Calculated properties

W2Ru4GaSb (P4/mmm) | r²SCAN | net spin moment 0.12 μB per atom
FeCuBaS₃ (C222₁), transition: Néel | r²SCAN fit to orders | θ_CW (fit to energies of magnetic configurations) -1056 K | magnon bandwidth from energy mapping 111 meV | magnon speed from a fit to the energies of magnetic configurations 44.3 km s⁻¹
TlCl (Pm-3m) | an optimally tuned hybrid (PBE-based) | tuned short-range Fock exchange fraction α 35.8 % | spread of the WF selected for tuning 1.82 Å²
BiSnK (P6₃mc) | r²SCAN+rVV10 | formation energy from the elements -0.32 eV atom⁻¹
EuGe (Cmcm) | GGA-PBE | maximum local magnetic moment 6.78 μ_B | magnetic polarization J 1.58 T | spin polarization ratio at the Fermi energy (absolute value) 79 % | energetic preference for ferromagnetism over the lowest-lying alternative ordering 20 meV per magnetic atom
Pt₃Li₄O₈ (C2/m) | r²SCAN | mass per unit volume 7.98 g/cm3 | formation energy with respect to competing phases 58 meV per atom | cohesion energy 4.34 eV atom⁻¹
Sr₂GeS₄ (P2₁/m) | HSE | calculated minimum direct energy gap 3.50 eV
PbLuO2F (Pnma) | HSE | calculated minimum direct energy gap 4.10 eV
LiCo6SbN2 (Fm-3m) | r²SCAN | mean atomic volume 10.9 Å3/atom
AgNa₂PO₄ (I-4) | HSE | calculated E_gap 3.77 eV
beta-calcium tetraborate | evGW0 | calculated E_gap 11.12 eV
SmMoTe5 (P-1) | a learned potential, on a structure that the potential relaxed and DFT didn't | volume of the MLFF-optimized structure without DFT optimization 28.23 Å3/atom | formation energy from a machine-learning potential on its own relaxed structure without DFT relaxation -0.740 eV atom⁻¹ | MLIP energy above competing phases (MLIP-relaxed structure, no DFT relaxation) 44 meV per atom
GaV₄SiSb₂ (I4/mcm) | r²SCAN | formation energy from the elements -0.12 eV atom⁻¹
CrLiF₄ (Cmmm) | r²SCAN | mass per unit volume 3.54 g/cm3 | formation energy with respect to competing phases 12 meV per atom | cohesion energy 4.56 eV atom⁻¹
cobalt sulfarsenide (CoAsS) (Pmn2₁) | r²SCAN | mass per unit volume 6.25 g/cm3 | formation energy with respect to competing phases -68 meV per atom | cohesion energy 4.00 eV atom⁻¹ [expt.: CoAsS (cobaltite, Pca21): density = 6.2 g/cm³]
Cs2LiTlF6 (Fm-3m) | HSEsol | calculated E_gap 5.62 eV
lithium aluminide (LiAl) (P6₃/mmc) | GGA-PBE | mean atomic volume 16.5 Å3/atom
potassium lead tribromide (KPbBr₃) (Cmcm) | HSEsol | calculated E_gap 3.96 eV
Bi₂PdNaCs (Cmcm) | r²SCAN+rVV10 | formation energy from the elements -0.44 eV atom⁻¹
zinc-blende InSb (F-43m) | r²SCAN | mass per unit volume 5.58 g/cm3 | formation energy with respect to competing phases -233 meV per atom | cohesion energy 2.72 eV atom⁻¹ | total DOS at the Fermi energy 0.001 per eV per atom [expt.: density = 5.77 g/cm³ (300 K), cohesive energy = 128 kcal/mol (four-coordinate structure)]
(SF2)(CSOF4) (P1) | r²SCAN+D4 | mean atomic volume 16.1 Å3/atom
Fe₂SrF₆ (Fddd) | r²SCAN+U | formation energy from the elements -3.05 eV atom⁻¹
TaTiEuO₆ (P312) | the free ion's multiplets | μ_eff (free f ion, 300 K) 3.1 μ_B
Na2AcCmPo4 (I-4m2) | r²SCAN | maximum local magnetic moment 6.89 μ_B | magnetic polarization J 0.00 T | energetic preference for ferromagnetism over the lowest-lying alternative ordering -4 meV per magnetic atom
Y2NiFeO6 (P21/c) | r²SCAN+U | maximum local magnetic moment 3.72 μ_B | magnetic polarization J 0.64 T | spin polarization ratio at the Fermi energy (absolute value) 100 %
FeMn₄Ge₃ (P-31m) | GGA-PBE | formation energy from the elements -0.08 eV atom⁻¹
rhenium heptoxide (Re₂O₇) (C2/m) | r²SCAN+rVV10 | mean atomic volume 13.2 Å3/atom [expt.: Re2O7 (P212121): volume = 14.38 Å³/atom (diffraction)]
Li₂B₂O₃F₂ (P2₁) | DD-r²SCANH | difference between the lowest direct and fundamental band gaps (E_dir − E_g) in DD-r2SCANH 0.60 eV
Ir₅Os₂Hf₄Ge₆ (I4/mmm) | r²SCAN | net spin moment 0.00 μB per atom
barite-type potassium perchlorate, compare: mixture | GGA-PBEsol | GGA-PBEsol atomic volume 15.22 Å3/atom | PBEsol formation energy -0.763 eV atom⁻¹ [expt.: volume = 14.80 Å³/atom (120 K, diffraction), formation enthalpy = -0.74753 eV/atom (298 K)]
cubic MgPb₂TeO₆ | r²SCAN | calculated minimum direct energy gap 3.45 eV
AgSrP (P6₃/mmc) | r²SCAN | net spin moment 0.00 μB per atom